Computed values

compound; symmetry; case; theory; mean atomic volume [Å³ per atom]; measured
Nb2O5; P2_1, no. 4; nonmagnetic calculation; r2SCAN meta-GGA; 15; Nb2O5 (C2/c): volume = 11.91 Å³/atom (diffraction)
Gd2SnO2Br4; Imm2, no. 44; -; r²SCAN+rVV10; 24; -
LaSbTe4; P4mm, no. 99; -; r²SCAN+D4; 32; -
LiIn3Bi; P4mm, no. 99; -; r²SCAN+rVV10; 25; -
SrHgS2; R-3m; -; r2SCAN meta-GGA; 34; -
BaCd2Pb2; I4/mmm, no. 139; -; r²SCAN+rVV10; 31; -
Na2Sr2Ti4VSi2O16(PO4); P1, no. 1; -; r2SCAN meta-GGA; 12; -
CH2N2; Fdd2, no. 43; -; DFT (PBEsol); 5; -
LuNiIrB; P3_212, no. 153; -; r2SCAN meta-GGA; 14; -
LiScB2C2; Imm2, no. 44; -; r2SCAN meta-GGA; 8; -
IrPt2B3; C2/m, no. 12; -; r2SCAN meta-GGA; 11; -
Y3Sc3ReTe2; P-62m, no. 189; -; DFT (PBE); 25; -
Ni2PdZn2; I4/mmm, no. 139; -; r2SCAN meta-GGA; 12; -
β-VO(PO4); Pnma, no. 62; -; r2SCAN meta-GGA; 12; volume = 11.87 Å³/atom (diffraction)
CaNiGeN; P4/nmm, no. 129; -; r2SCAN meta-GGA; 15; -
Mg2ZnBN3; Pmmm, no. 47; -; r²SCAN+rVV10; 13; -